Q: What does GGA-PBE give for monoclinic ordered PtNiGe0.5Si1.5 in Pm (+0.75% [100] uniaxial strain)?
A: The maximum first-shell Ni–neighbour separation r_max is 2.911 Å and the average lateral strain is -0.249 %.

Task: estimate the PBE+D3(BJ) result for rhombohedral SbGaSe2Te in R3m.
Answer: ΔEf -0.26 eV per atom

Task: estimate the GGA-PBE result for hexagonal CaHfFe4 in P-6m2 (nonmagnetic calculation).
Answer: a-axis lattice constant 4.891 Å and mean nearest-neighbor separation 2.567 Å

Q: What does GGA-PBEsol give for HfZr3 in P63/mmc (+1.6% biaxial strain in the (0001) plane)?
A: The average DOS within approximately ±0.2 eV of the Fermi level is 0.919 states/eV per atom and the mean in-plane stress σ∥ (positive = tensile) is 2.682 GPa.

Q: What does PBE0@PBE give for chalcopyrite zinc silicon arsenide (-3% biaxial strain parallel to (001))?
A: The calculated energy gap is 2.28 eV.
In the lab, unstrained ZnSiAs2 (I-42d) shows a band gap of 1.7 eV.

Q: What does LDA give for a sheet of TaWSe2S2 (remark: doubtful)?
A: The work function Φ is 5.77 eV.

Task: estimate the PET-OMat-S (machine-learned potential) result for Sn3Ge2 in R-3m (remark: doubtful: it includes the strain energy of another functional's geometry).
Answer: ΔEf 0.21 eV per atom

Q: What does GGA-PBEsol give for orthorhombic LiMnSnO4 in Pmc2_1 (spins antiparallel between neighbouring (001) planes)?
A: The theoretical density is 5.184 g/cc and the mean nearest-neighbor separation is 1.950 Å.

Q: What does r²SCAN give for FeAsS in P21/c (-1.5% biaxial strain in the (001) plane)?
A: The atomic volume is 13.9 Å³/atom.
Experimentally, unstrained FeAsS (P21/c) has a volume of 14.62 Å³/atom (diffraction).

Task: estimate the GGA-PBE result for monoclinic Mo6C5 in C2/m (+0.8% biaxial strain parallel to (001)).
Answer: average DOS within approximately ±0.4 eV of the Fermi level 0.605 states/eV per atom, energy difference ΔE with respect to the unstrained lattice 1.406 meV atom⁻¹ and mean in-plane stress σ∥ (positive = tensile) 2.448 GPa

Task: estimate the GFN1-xTB (tight binding) result for In2AsP in P3m1 (-1% biaxial strain in the (0001) plane).
Answer: atomic volume 26.9 Å³/atom

Task: estimate the SevenNet-l3i5 (machine-learned potential) result for HfTeO4 in Cmmm.
Answer: atomic volume 13.7 Å³/atom

Task: estimate the GGA-PBEsol result for triclinic ordered Al1.5Ga0.5BN3 in P1.
Answer: electron effective mass m* 0.42 m_e

Task: estimate the GGA-PBEsol result for cubic PbRuO3 in Pm-3m (at p = 10 GPa).
Answer: calculated energy gap 0.00 eV

Task: estimate the PBE+U result for Gd3Au6Al2 in Im-3m.
Answer: ΔEf -0.62 eV per atom

Q: What does PBE+D3 give for Li3In in Fm-3m?
A: The atomic volume is 17.8 Å³/atom.

Task: estimate the GFN1-xTB (tight binding) result for orthorhombic Ge3Si11 in Imm2 (+3% [100] uniaxial strain, lateral dimensions fixed).
Answer: calculated energy gap 0.29 eV

Q: What does PW91 give for cubic CaIn in Pm-3m (-2% [111] uniaxial strain)?
A: The atomic volume is 28.8 Å³/atom.

Q: What does Stillinger-Weber (force field) give for wurtzite cadmium sulfide in P6_3mc (at p = 3 GPa)?
A: The atomic volume is 23.7 Å³/atom.
Measurements on CdS (P63mc) at ambient pressure find a volume of 25.12 Å³/atom (diffraction).

Task: estimate the GGA-PBEsol result for orthorhombic NbSi3C2Ge2 in Amm2 (at p = 2.5 GPa).
Answer: maximum first-shell Ge–neighbour separation r_max 2.550 Å and relative volume change -1.949 %

Task: estimate the PET-MAD-S 1.6 (machine-learned potential) result for TiNbCuAl5 in P4/mmm.
Answer: ΔEf -0.32 eV per atom

Task: estimate the HSE result for an isolated sheet of TlGaSSe.
Answer: calculated energy gap 1.16 eV

Q: What does SCAN give for monoclinic Sn2TiGeS4Se4 in C2?
A: The ΔEf is -0.54 eV per atom.

Task: estimate the r²SCAN result for tetragonal aluminum tantalate (AlTaO4) in I4_1/amd.
Answer: shear modulus (VRH average) 102.8 GPa, E_Hill 273.1 GPa, C11 509.0 GPa, C12 117.9 GPa and C13 169.5 GPa

Task: estimate the PET-OMat-S (machine-learned potential) result for monoclinic ordered CdS0.25Se0.25Te0.5 in Pm (+3% (001) biaxial strain, out-of-plane dimension fixed).
Answer: energy difference ΔE with respect to the unstrained lattice 15.30 meV atom⁻¹ and mean in-plane stress σ∥ (positive = tensile) 2.381 GPa

Q: What does PET-OMat-S (machine-learned potential) give for K3Cd2Cl7 in I4/mmm (remark: without LO-TO splitting)?
A: The ω_max(Γ) is 239 cm-1.

Q: What does SevenNet-0 (machine-learned potential) give for rhombohedral Li2Mg2NP in R3m (remark: without LO-TO splitting)?
A: The ω_max(Γ) is 498 cm-1.

Task: estimate the MS2 result for rock-salt ScAs in Fm-3m.
Answer: atomic volume 20.4 Å³/atom
When it is measured, the volume is 20.39 Å³/atom (diffraction).

Task: estimate the r2SCAN+rVV10 result for trigonal Ag2CdSn in P3m1.
Answer: average DOS within approximately ±0.2 eV of the Fermi level 0.329 states/eV per atom and ⟨vF⟩ 9.317 10⁵ m/s

Q: What does GGA-PBE give for hexagonal Pd2Ge in P-62m (+3% biaxial strain parallel to (0001))?
A: The average DOS within approximately ±0.2 eV of the Fermi level is 0.246 states/eV per atom, the energy difference ΔE with respect to the unstrained lattice is 5.455 meV atom⁻¹ and the mean in-plane stress σ∥ (positive = tensile) is 1.891 GPa.

Task: estimate the LDA result for Ge2Ga2O5 in P-3m1.
Answer: calculated lowest direct bandgap 1.020 eV

Q: What does GGA-PBEsol give for orthorhombic TaCoSi2 in Pmmm?
A: The average DOS within approximately ±0.2 eV of the Fermi level is 0.660 states/eV per atom and the ⟨vF⟩ is 3.017 10⁵ m/s.